Computed values

* Im-3m K(110) on Fm-3m CdF2(111), fit 3: r²SCAN+rVV10 with HSE06 band edges (remark: this method failed a lab check: a barrier's change between two metals on one substrate) Φ_Bn -0.102 eV, Φ_Bp 5.33 eV
* Sc on top of ZnS(110): r²SCAN with HSE06 band edges (remark: this method failed a lab check: a barrier's change between two contacts on one III–V crystal; this method failed a lab check: a barrier's change between two nitrides or other such compounds on Si or Ge) Φ_Bn 0.940 eV, Φ_Bp 2.42 eV
* R-3m Bi4Se3(0001)/R-3c InF3(01-12) stack: r²SCAN+rVV10 with HSE06 band edges (remark: this method failed a lab check: a barrier's change between two metals on one substrate) Φ_Bn 1.06 eV, Φ_Bp 5.38 eV
* Hf6NiAlSb (P-62c): r2SCAN E_f -0.45 eV atom⁻¹
* Im-3m Fe(100)/F-43m GaAs(100) stack, fit 2: r²SCAN+rVV10 with HSE06 band edges (remark: this method failed a lab check: a barrier's change between two metals on one substrate) Φ_Bn 0.831 eV, Φ_Bp 0.474 eV [measured: Fe on GaAs: Schottky barrier for electrons = 0.72 eV (single crystal, (100) face, n-type, I-V), Schottky barrier for holes = 0.6 eV (p-type, I-V)]
* Pbcm PbO(100)/P6_3/mmc WS2(0001) heterojunction: r²SCAN+rVV10 with HSE06 band edges valence band offset E_v(film) − E_v(substrate) -0.220 eV, conduction band offset E_c(film) − E_c(substrate) 1.18 eV
* Tl2Ge2O7 (C2/m): HSE06 calculated smallest direct gap 2.30 eV, calculated band gap with SOC 1.94 eV
* P4_2/mnm IrO2(100)/R-3c Ga2O3(10-11) stack: r²SCAN+rVV10 with HSE06 band edges (remark: this method failed a lab check: a barrier's change between two metals on one substrate) Φ_Bn 1.88 eV, Φ_Bp 2.76 eV
* Fm-3m Ag(100) on 4H SiC(10-10): r²SCAN+rVV10 shortest interatomic distance across the interface 2.19 angstrom, potential step due to the interface dipole -0.847 eV
* F-43m GaN(110) on a Fd-3m MgSc2S4(110) substrate: r²SCAN+rVV10 W_sep 1.08 J m⁻², shortest interatomic distance across the interface 2.01 angstrom, potential step due to the interface dipole -0.0247 eV
* Fm-3m SrF2(110) on Fd-3m Ge(110), fit 2: r²SCAN+rVV10 W_sep 0.517 J m⁻², shortest interatomic distance across the interface 2.05 angstrom, potential step due to the interface dipole -2.99 eV
* Pm-3m NdCd(100) on a Fm-3m NaCl(100) substrate: r²SCAN+rVV10 shortest interatomic distance across the interface 2.93 angstrom, potential step due to the interface dipole 1.20 eV
* Cu on top of GaSb(001): r2SCAN specific interfacial energy 0.940 J m⁻²
* zinc monosulfide (ZnS) (P4_2/mnm): r2SCAN mean atomic volume 20.6 Å³ per atom [measured: ZnS (4-layer polytype, P63mc): volume = 19.81 Å³/atom (diffraction)]
* P-31m CaSb2O6(10-12) on Pna21 ZnGeN2(010): r²SCAN+rVV10 with HSE06 band edges valence band offset E_v(film) − E_v(substrate) -2.80 eV, conduction band offset E_c(film) − E_c(substrate) -1.26 eV
* HgGa2O4 (Fd-3m): r²SCAN+rVV10 net magnetization 0.00 μ_B/atom
* Y3Ga2Te2 (P-6m2): r²SCAN+rVV10 (remark: the crystal is unstable) energy released on reaction with solid magnesium 0.05 eV per Mg atom
* Fm-3m BaSe(100) on a P4/ncc Sr3SiO5(101) substrate: r²SCAN+rVV10 W_sep 0.907 J m⁻², shortest interatomic distance across the interface 2.38 angstrom, potential step due to the interface dipole -0.0301 eV
* P-3m1 CaO2H2(0001) on P-3m1 CaMg2N2(0001): r²SCAN+rVV10 W_sep 1.76 J m⁻², shortest interatomic distance across the interface 1.03 angstrom, potential step due to the interface dipole -0.845 eV
* TaNiAl (Cmcm): r2SCAN volumetric mass density 10.66 g/cm³, energy above the convex hull of competing phases -1 meV per atom, cohesive energy per atom 5.89 eV atom⁻¹, total DOS at the Fermi energy 0.48 per eV per atom
* Im-3m Na(110) on Fd-3m Ge(110), fit 2: r²SCAN+rVV10 (remark: this method failed a lab check: work of separation) W_sep 1.59 J m⁻²
* monolayer ZrS3 on TaS2: r²SCAN+rVV10 unrelaxed work of adhesion 0.280 J m⁻², equilibrium interlayer distance d_eq 3.30 angstrom, work function Φ of the contact 6.11 eV, vacuum level shift on adding the 2D layer -0.152 eV
* Cmce P(010) on a Pnma CsPbBr3(010) substrate: r²SCAN+rVV10 W_sep 0.300 J m⁻², shortest interatomic distance across the interface 3.35 angstrom, potential step due to the interface dipole -0.439 eV
* Amm2 KNbO3(010) on a Pnma LaGaO3(100) substrate: r²SCAN+rVV10 W_sep 2.77 J m⁻², shortest interatomic distance across the interface 1.97 angstrom, potential step due to the interface dipole -1.52 eV